Within SCAN, wurtzite ZnTe (space group P63mc) (at 6 GPa) is found to have an atomic volume of 26 A^3/atom. As measured, ZnTe (P63mc) at ambient pressure has a volume of 27.59 Å³/atom (diffraction).